{"compound": "B5AlN6", "space_group": "R3", "system": "+2% uniaxial strain along [0001], other dimensions held", "method": "GFN1-xTB (tight binding)", "E_strain [meV atom⁻¹]": 5.461, "σ_uniaxial (tensile > 0) [GPa]": 12.60}
{"compound": "KTlI2", "space_group": "No. 164", "method": "DFT (LDA)", "bulk modulus [GPa]": 19}
{"compound": "Fe3CoMn3", "space_group": "Cm", "method": "DFT-PBE", "remark": "doubtful", "average DOS within approximately ±0.2 eV of the Fermi level [states/eV per atom]": 1.526}
{"compound": "monoclinic tungsten(VI) oxide", "space_group": "No. 14", "method": "DFT-PBEsol", "volume [Å3/atom]": 13.7, "experiment": "volume 13.24 Å³/atom (diffraction)"}
{"compound": "KMgBi", "space_group": "No. 129", "method": "PBE+D3", "volume [Å3/atom]": 33.5}
{"compound": "CdZnS2", "space_group": "No. 115", "system": "biaxially strained by +1.5% in the (001) plane", "method": "DFT-PBEsol", "cell length a [Å]": 3.993, "c [Å]": 5.543, "volumetric mass density [g cm⁻³]": 4.546, "average nearest-neighbor distance ⟨d_NN⟩ [Å]": 2.392, "shortest Cd nearest-neighbour distance [Å]": 2.516, "distance from Cd to its farthest first-shell neighbor [Å]": 2.516}
{"compound": "NbWCo4", "space_group": "No. 216", "method": "DFT-r2SCAN", "average DOS within approximately ±0.2 eV of the Fermi level [states/eV per atom]": 0.907, "spin polarisation near the Fermi level [%]": 5.07, "max. atomic spin moment m_s [μB]": 1.713}
{"compound": "HgMnTe2", "space_group": "No. 160", "method": "DFT-PBEsol", "remark": "not the ground state; doubtful: the smearing may have much effect on the result", "net magnetic moment μ [μB per atom]": 1.25}
{"compound": "Li2MgSn", "space_group": "No. 225", "system": "using the Li2MgPb cell parameters", "method": "DFT-PBE", "average nearest-neighbor distance ⟨d_NN⟩ [Å]": 2.955, "average nearest-neighbor distance at the 8-coordinate Sn site [Å]": 2.955}
{"compound": "zirconium silicate", "space_group": "No. 115", "method": "TPSS", "calculated smallest valence-to-conduction band gap at the same k-point [eV]": 2.502}
{"compound": "ScInGa2O6", "space_group": "R3", "system": "+2% biaxial strain in the (0001) plane", "method": "DFT-PBE", "cell length a [Å]": 5.385, "c [Å]": 13.79, "volumetric mass density [g cm⁻³]": 5.684, "average nearest-neighbor distance ⟨d_NN⟩ [Å]": 2.009, "shortest Ga nearest-neighbour distance [Å]": 1.975, "distance from Ga to its farthest first-shell neighbor [Å]": 2.180}
{"compound": "YSc2AlN4", "space_group": "No. 139", "method": "DFT-HSE06", "calculated bandgap [eV]": 1.37}
{"compound": "titanium", "space_group": "No. 166", "method": "DFT-PBEsol", "volumetric mass density [g cm⁻³]": 4.752, "average nearest-neighbor distance ⟨d_NN⟩ [Å]": 2.840, "cell length a [Å]": 2.891, "c [Å]": 20.80, "minimum nearest-neighbour distance for Ti [Å]": 2.840, "experiment": "Ti (P63/mmc): density 4.54 g/cm³ (at STP)"}
{"compound": "Bi2CSe", "space_group": "No. 8", "system": "using the Bi2CTe cell parameters", "method": "DFT-PBEsol", "average DOS within approximately ±0.2 eV of the Fermi level [states/eV per atom]": 0.160, "average Fermi velocity [10⁵ m/s]": 3.640}
{"compound": "CaHgPbSe3", "space_group": "No. 174", "method": "DFT-PBEsol", "remark": "doubtful: it includes the strain energy of another functional's geometry", "formation energy per atom [eV/atom]": -0.41}
{"compound": "Pb2Nb2O7", "space_group": "Fd-3m", "method": "PET-OMAD-S (machine-learned potential)", "volume [Å3/atom]": 13.9}
{"compound": "Sr2ZrLaO6", "space_group": "No. 225", "method": "DFT (LDA)", "volume [Å3/atom]": 15.8}
{"compound": "Co2Al13Cd", "space_group": "No. 38", "system": "biaxially strained by +1% in the (001) plane", "method": "DFT-PBE", "average DOS within approximately ±0.4 eV of the Fermi level [states/eV per atom]": 0.452, "E_strain [meV atom⁻¹]": 1.638, "mean in-plane stress (negative in compression) [GPa]": 1.271}
{"compound": "MnFeNi6", "space_group": "P4/mmm", "system": "-1% biaxial strain in the (001) plane", "method": "MEAM (force field)", "E_strain [meV atom⁻¹]": 1.786, "mean in-plane stress (negative in compression) [GPa]": -2.585}
{"compound": "Rh6B2Sn5", "space_group": "P-62m", "method": "DFT-PBEsol", "average DOS within approximately ±0.4 eV of the Fermi level [states/eV per atom]": 0.307}
{"compound": "B2 nickel monoaluminide", "method": "revPBE", "volume [Å3/atom]": 12.3, "experiment": "volume 11.96 Å³/atom (diffraction)"}
{"compound": "Cs2InBiF6", "space_group": "No. 225", "method": "DFT (LDA)", "volumetric mass density [g cm⁻³]": 5.580, "average nearest-neighbor distance ⟨d_NN⟩ [Å]": 2.478, "cell length a [Å]": 9.426, "average nearest-neighbor distance at the 6-coordinate In site [Å]": 2.480}
{"compound": "Sc2GaN3", "space_group": "No. 164", "method": "MACE-MPA-0 (machine-learned potential)", "formation energy per atom [eV/atom]": -1.32}
{"compound": "zinc germanium nitride", "space_group": "No. 160", "system": "pressure: 5 GPa", "method": "DFT-PBEsol", "volume [Å3/atom]": 11.2, "experiment": "ZnGeN2 (Pna21) at ambient pressure: volume 11.40 Å³/atom (diffraction)"}
{"compound": "Li2CuCl3", "space_group": "No. 164", "method": "DFT-PBE", "m_h* (harmonic average over directions) [m_e]": 2.558}
{"compound": "Ge5S4Se6", "space_group": "P-3m1", "system": "+3.6% biaxial strain in the (0001) plane", "method": "DFT-r2SCAN", "average DOS within approximately ±0.4 eV of the Fermi level [states/eV per atom]": 0.195}
{"compound": "CoTaO4", "space_group": "No. 109", "method": "PBE+U", "net magnetic moment μ [μB per atom]": 0.00}
{"compound": "LuYTi2O6", "space_group": "No. 123", "method": "SevenNet-0 (machine-learned potential)", "formation energy per atom [eV/atom]": -2.92}
{"compound": "diamond cubic silicon", "space_group": "No. 227", "method": "r2SCAN+rVV10", "volume [Å3/atom]": 20.0, "experiment": "volume 20.02 Å³/atom (300 K, diffraction)"}
{"compound": "silica", "space_group": "No. 5", "system": "biaxially strained by +1% in the (001) plane", "method": "non-SCC DFTB (tight binding)", "volume [Å3/atom]": 16.4, "experiment": "unstrained SiO2 (P3121): volume 12.58 Å³/atom (diffraction)"}
{"compound": "LiGaS2", "space_group": "Cm", "method": "DFT-PBEsol", "energy relative to the ordered Pmn21 structure [meV atom⁻¹]": 29.45}
{"compound": "YRe2SiC", "space_group": "Cmcm", "method": "DFT-PBE", "cell length a [Å]": 3.946, "unit-cell parameter b [Å]": 10.90, "c [Å]": 7.280, "volumetric mass density [g cm⁻³]": 10.64, "average nearest-neighbor distance ⟨d_NN⟩ [Å]": 2.206, "shortest Y nearest-neighbour distance [Å]": 2.724}